Simulation summary

| Compound | Space group | System | Theory | Remark | Result | experiment |
|---|---|---|---|---|---|---|
| Cu2MoO4(011) slab | Fddd | - | r2SCAN+U | - | surface energy γ 0.14 J m-2 | - |
| Y15RuO16(O2)8 | Cm | - | r2SCAN meta-GGA | the magnetic order is undecided | maximum atomic magnetic moment μ_max 3.13 μB; saturation magnetic polarisation Js 0.09 T; FM stabilisation energy against the most favourable competing order 0.0 meV per magnetic atom | - |
| MnPt8Ga7Sn8 | F-43m | - | r2SCAN meta-GGA | - | formation energy -0.54 eV per atom | - |
| Ruddlesden–Popper Sr3Zr2O7 | Cmc2_1 | - | r2SCAN (on a learned potential's structures, which DFT didn't relax again where its forces were small, with any size correction from that potential's own relaxations) | - | O vacancy migration barrier along the lowest-energy path 0.56 eV | - |
| SrAu2Ga | Pnma | compare: mixture | RPBE | - | RPBE equilibrium volume 23.85 Å3/atom; formation energy computed using the RPBE functional -0.619 eV per atom | - |
| Ca5Ga6O14(110) slab | Cmc2_1 | - | r2SCAN meta-GGA | - | surface energy γ 1.07 J m-2 | - |
| Co4Pd3 | I4/mmm | (107) surface | r2SCAN meta-GGA | - | work function Φ 4.82 eV | - |
| Y8Sc23TcO48 | P2 | - | PBE0 | - | formation energy -3.63 eV per atom | - |
| ruthenium trioxide | P6_322 | - | r2SCAN meta-GGA | - | formation energy -0.83 eV per atom | - |
| SrCaLaBiO6 | Pc | - | r2SCAN+rVV10 | - | magnetic moment 0.00 μB per atom | - |
| SrHf(BO3)2 | R-3 | - | DD-RSH-CAM with spin-orbit coupling | - | calculated energy band gap 9.12 eV | - |
| Mg3CdS4 | I-42m | - | HSE06 hybrid DFT | - | calculated energy band gap 3.86 eV | - |
| AuCu3-type ScIn3 | - | - | r2SCAN meta-GGA | - | bulk modulus B0 65 GPa | - |
| zinc silicate phase IV | - | point defect Ru_Si | the study of a defect (r2SCAN, against HSE06's band edges) | - | defect formation energy at mid-gap under the most favorable growth conditions 2.47 eV | - |
| CuAl3P2Se2 | P-4m2 | - | r2SCAN+rVV10 | - | magnetic moment 0.00 μB per atom | - |
| HfAu9 | C2/m | - | r2SCAN meta-GGA | - | formation energy -0.20 eV per atom | - |
| LaBiO4 | P2_1/c | - | HSE06 hybrid DFT | - | calculated energy band gap 3.08 eV | - |
| NaVO2 | R-3m | - | r2SCAN meta-GGA | - | bulk modulus B0 128 GPa | - |
| Hf3Se2 | P63/mmc | - | r2SCAN+rVV10 | - | mean atomic volume 20.0 Å3/atom | - |
| thallium pyrovanadate | P-3m1 | - | an optimally tuned hybrid with spin-orbit coupling | - | calculated energy band gap 3.36 eV | - |
| Ba2SiSe4 | P21/m | - | HSE06 hybrid DFT | - | calculated energy band gap 3.28 eV | - |
| CdAlBiTe | R3m | - | r2SCAN+rVV10 | - | calculated density 5.98 g/cm^3; decomposition energy ΔEd (compound minus competing phases) 12 meV atom⁻¹; atomisation energy per atom 2.78 eV per atom | - |
| Nb2MnFe3(10-10) slab | P6_3/mmc | - | r2SCAN meta-GGA | - | surface energy γ 2.68 J m-2 | - |
| ScMnPt2 | I4/mmm | (112) surface | r2SCAN meta-GGA | - | work function Φ 4.15 eV | - |
| rhodium monotelluride(20-21) slab | P6_3/mmc | - | r2SCAN+rVV10 | - | surface energy γ 0.72 J m-2 | - |
| YPt5As | P4/mmm | - | r2SCAN meta-GGA | - | mean atomic volume 17.0 Å3/atom | - |
| Sb8Te9 | R-3m | - | r2SCAN+D4 | - | bulk modulus B0 30 GPa | - |
| Mg2HgF6 | P-31m | - | r2SCAN+rVV10 | - | formation energy -3.11 eV per atom | - |
| La16Ni7SnIr8O48 | P-1 | - | r2SCAN+U | - | calculated density 8.37 g/cm^3; decomposition energy ΔEd (compound minus competing phases) 14 meV atom⁻¹; density of states at the Fermi energy 0.16 per eV per atom | - |
| Sr24GaSb8O3(BO3)7 | P-6m2 | - | r2SCANh | - | calculated Eg^SOC 2.75 eV; calculated density 4.37 g/cm^3; decomposition energy ΔEd (compound minus competing phases) 23 meV atom⁻¹ | - |
| Cu2Ga2SeS3 | C2 | - | HSE06 hybrid DFT | - | calculated min. direct gap 1.94 eV; calculated Eg^SOC 1.93 eV; calculated density 4.65 g/cm^3; decomposition energy ΔEd (compound minus competing phases) 5 meV atom⁻¹ | CuGaS1.5Se0.5 (alloy, I-42d): band gap = 2.29 eV (experimental value quoted from Samanta), optical gap = 2.14 eV (temperature not clearly stated, probably 77 K, absorption) |
| VSe5 | P-1 | - | r2SCAN+rVV10 | - | calculated density 5.29 g/cm^3; decomposition energy ΔEd (compound minus competing phases) 125 meV atom⁻¹; atomisation energy per atom 3.38 eV per atom; density of states at the Fermi energy 0.10 per eV per atom | - |